DFT results

Within r²SCAN, fcc Ir in Fm-3m (-0.8% uniaxial strain along [110]) is found to have a calculated bandgap energy of 0.0 eV. When unstrained Ir (Fm-3m) is measured, the band gap is 0 eV (a metal, no gap). Within PET-OMAD-S (machine-learned potential), Al2As3B in P3m1 (-1% uniaxial deformation along [0001]) is found to have a κ_l,avg (300 K) of 26.83 W/(m·K), a κ_lat ⊥ c at 300 K of 29.22 W/(m·K), a κ_L along the c axis at 300 K of 22.04 W/(m·K) and an average κ_L at 300 K (isotopically pure) of 26.98 W/(m·K). CdSb4SeTl4 in R3m was studied in r²SCAN (remark: without LO-TO splitting), where its highest Γ-point phonon frequency equals 160 cm⁻¹. ordered W0.5Mo0.5Al5 in P312 was studied in GGA-PBEsol, where its ΔH_f equals -0.2 eV/atom. Within HSE, ordered CdSe0.6Te0.4 in Imm2 ((010) biaxial strain, ε = +0.8%) is found to have an average volume per atom of 32 Å^3/atom. Ge2NbSi2Ta in C2/m was studied in HSE, where its calculated bandgap energy equals 0.0 eV. Within r²SCAN, wurtzite AlN in P63mc (-2.4% biaxial strain in the (10-10) plane) is found to have an average volume per atom of 10 Å^3/atom. When unstrained AlN (P63mc) is measured, the volume is 10.43 Å³/atom (diffraction). HfN6Nb3Ru2 in P3m1 was studied in PET-OMAD-S (machine-learned potential) (remark: without LO-TO splitting), where its highest Γ-point phonon frequency equals 637 cm⁻¹.